trigonal Mg₂CdZn₃O₆ (space group P3m1), (11-20) in-plane biaxial strain of +1% by PBEsol+D3 → orientationally averaged effective hole mass (harmonic average) 1.091 m_0, ΔE vs. the undeformed cell 1.944 meV atom⁻¹, avg. in-plane stress (+ = tension) 3.121 GPa
orthorhombic tridymite (SiO₂) (space group C222₁) by WC (remark: doubtful: it includes the strain energy of another functional's geometry) → formation enthalpy -2.84 eV atom⁻¹ [experimental value: SiO2 (alpha, P3121): formation enthalpy = -910.94 kJ/mol (298 K)]
Os4GeSi3 (space group R3) by DFT-PBEsol → orientationally averaged effective hole mass (harmonic average) 1.156 m_0
Pb4Sb2S5Te2 (space group R-3m), -1.6% uniaxial strain along [1-100] by rev-vdW-DF2 → ΔE vs. the undeformed cell 1.384 meV atom⁻¹, stress along the uniaxial loading direction (positive for tension) -0.977 GPa
cubic Ni₂AuSn (space group Fm-3m) by BLYP → formation enthalpy 0.01 eV atom⁻¹
hexagonal RuPt (space group P-6m2), (11-20) in-plane biaxial strain of +1.5% by DFT-PBEsol → computed energy band gap 0.00 eV
monoclinic ordered W₀.₅Mo₀.₅S₁.₅Se₀.₅ (space group Cm), (100) in-plane biaxial strain of -2% by GFN1-xTB (tight binding) → orientationally averaged effective hole mass (harmonic average) 1.619 m_0
orthorhombic CaBr₂, uniaxial ε_[010] = +1%, ε_⊥ = 0 by HSE06@PBE → computed energy band gap 5.93 eV
tetragonal HfCoNiSi₂ (space group I-4m2), (001) in-plane biaxial strain of -2.4% by DFT (LDA) → N(E) within ~0.2 eV of E_F 0.682 states/eV per atom
trigonal ScAl₂N₃ (space group P3m1) by DFT-PBEsol → mass density 3.333 g cm⁻³, average nearest-neighbor distance 1.925 Å, length of lattice vector a 3.193 Å, unit-cell parameter c 7.953 Å, average nearest-neighbor distance at the 4-coordinate Sc site 2.047 Å
NbMoSe4 (space group P-6m2) by DFT (LDA) → N(E) within ~0.2 eV of E_F 0.471 states/eV per atom
Ag2As2S3Te3 (space group Cm) by DFT-PBEsol → avg. 1NN shell distance (As site) 2.192 Å
face-centered cubic Mo by DFT-PBEsol → cell volume per atom 15.5 A^3/atom [experimental value: Mo (Im-3m): volume = 15.58 Å³/atom (diffraction)]
orthorhombic Cs₄GaVP₄ (space group I222) by SevenNet-0 (machine-learned potential) → wavenumber of the lowest-lying optical phonon at the Brillouin zone centre (negative if imaginary) 36.89 cm^-1
monoclinic PdPt₃Se₃Te (space group Pm) by DFT-PBEsol (remark: without LO-TO splitting) → highest-frequency Γ mode without LO–TO splitting 267 cm^-1
BaAl2TiO6 (space group P4/mmm), on the lattice of BaAl2HfO6 by DFT-r2SCAN → computed direct gap E_g,dir 1.028 eV
monoclinic GeC₃O₈ (space group C2) by DFT-r2SCAN → length of lattice vector a 5.919 Å, lattice constant b 5.906 Å, unit-cell parameter c 6.080 Å, mass density 3.697 g cm⁻³, average nearest-neighbor distance 1.405 Å, conventional unit-cell parameter β 90.08 °
rhombohedral ordered RuGe₀.₂₅Si₀.₇₅ (space group R3) by RPBE → computed energy band gap 0.17 eV
NiPb3P4 (space group I-42m), +2% biaxial strain in the (100) plane by r2SCAN+rVV10 → N(E) within ~0.2 eV of E_F 0.236 states/eV per atom, ΔE vs. the undeformed cell 4.302 meV atom⁻¹, avg. in-plane stress (+ = tension) 1.351 GPa
monoclinic PtPdCo₂Si₄ (space group Pm) by MACE-MPA-0 (machine-learned potential) → G_Hill 78.94 GPa, VRH Young's modulus 206.9 GPa
orthorhombic PdNi₃ (space group Cmmm) by MEAM (force field) → wavenumber of the lowest-lying optical phonon at the Brillouin zone centre (negative if imaginary) 125.3 cm^-1
BiAs₃Se₂Te₄, free-standing 2D crystal by DFT (LDA) (remark: doubtful) → ionization potential 5.29 eV
Cs2TiBrI5 (space group I4mm) by DFT (LDA) (remark: without LO-TO splitting) → highest-frequency Γ mode without LO–TO splitting 241 cm^-1
Heusler Ni₂MnSn (space group Fm-3m) by DFT-PBEsol → cell volume per atom 13.2 A^3/atom [experimental value: volume = 13.85 Å³/atom (diffraction)]
rhombohedral TiCrCSi (space group R3m), uniaxial ε_[0001] = -4.5%, ε_⊥ = 0 by DFT (LDA) → computed energy band gap 0.00 eV
rhombohedral ordered Cs₂Hf₀.₅Ti₀.₅Cl₆ (space group R-3m) by DFT-PBE (remark: doubtful: it includes the strain energy of another functional's geometry) → formation enthalpy -1.98 eV atom⁻¹
orthorhombic FeCo₃ (space group Pmmm), +2% axial strain in the [010] direction by DFT-PBEsol → length of lattice vector a 2.449 Å, lattice constant b 3.544 Å, unit-cell parameter c 4.900 Å, mass density 9.085 g cm⁻³, average nearest-neighbor distance 2.429 Å, min. Fe–1NN distance 2.449 Å
trigonal EuCu₂GeSe₄ (space group P3₁21) by PBE+U → largest local spin magnetic moment μ_spin 6.740 μB
anatase (TiO₂) by GFN1-xTB (tight binding) → wavenumber of the lowest-lying optical phonon at the Brillouin zone centre (negative if imaginary) -77.93 cm^-1
tetragonal Ru₂Ni₃Zn (space group P4/mmm) by vdW-DF2 (remark: doubtful: it includes the strain energy of another functional's geometry) → formation enthalpy 0.11 eV atom⁻¹
monoclinic Cu₂SnS₃ (space group Cm), -2% axial strain in the [100] direction by DFT-r2SCAN → cell volume per atom 20.0 A^3/atom [experimental value: unstrained Cu2SnS3 (Cc): volume = 20.11 Å³/atom (diffraction)]
21R-SiC by DFT-r2SCAN → orientationally averaged effective hole mass (harmonic average) 0.599 m_0 [experimental value: SiC (phase not stated): hole mass = 1 m_e (mean value)]